First-principles data

WCo3Si5 (I-4m2), +0.8% biaxial strain in the (001) plane; HSE06; V/N: 13.1 Å³/atom
Mg₃Cu₃Sb₄ (P4̄3m); PBEsol; V/N: 23.8 Å³/atom
Ta₈Si (I4/mmm); r2SCAN+SOC; V/N: 17.5 Å³/atom
Al₂GeSe (I4̄2d); PBEsol; V/N: 23.8 Å³/atom
Ba4NiNbO8 (Cmmm); r2SCAN; V/N: 15.4 Å³/atom
MoAl₅ (R3̄c); r2SCAN+rVV10; V/N: 15.1 Å³/atom [expt.: volume = 15.47 Å³/atom (diffraction)]
La₂P (I4/mmm), (001) in-plane biaxial strain of -1.5%; SevenNet-0 (machine-learned potential); V/N: 27.1 Å³/atom
TaAg₅ (C2/m); PBEsol; V/N: 16.7 Å³/atom